Simulation summary

rhombohedral Bi₂Se₃ (space group R3̄m, No. 166) by MACE-MPA-0 (a learned potential that was trained on PBE), at its own relaxed structure and not DFT's → E_form -0.4 eV atom⁻¹; vs experiment: formation enthalpy -139.6 kJ/mol (powder, 298 K, EMF of concentration cells)